compound	symmetry	theory	mean atomic volume [Å^3/atom]	observed
K2Au8Sn3Ge (potassium gold tin germanide)	Fmm2, no. 42	PBE	24	-
LaSn2 intermetallic	Cmmm, no. 65	SevenNet-0 (machine-learned potential)	29	-
Ba2HgBi2 intermetallic	Ibam, no. 72	MACE-MPA-0 (machine-learned potential)	41	-
LaAsO4	I41/amd, no. 141	PBE	15	-
RuSbS	P21/c	PBEsol	18	-
Ni2SbTe2	P63/mmc, no. 194	PBE	22	volume 20.75 Å³/atom (diffraction)
Hg2P3Cl	C2/c, no. 15	PET-OMat-S+D3(BJ) (machine-learned potential)	22	-
SnPb2HgSeTe3	Pm	LDA	30	-
orthorhombic PdGe	-	PBEsol	16	volume 15.75 Å³/atom (diffraction)
Ti4HfRuC2N4	C2, no. 5	PBE+D3(BJ)-ATM	10	-
Ag	R-3m	SCC-DFTB (tight binding)	19	Ag (Fm-3m): volume 17.06 Å³/atom (diffraction)
Nb2W2S5Se3	Pm	r2SCAN+D3(BJ)	20	-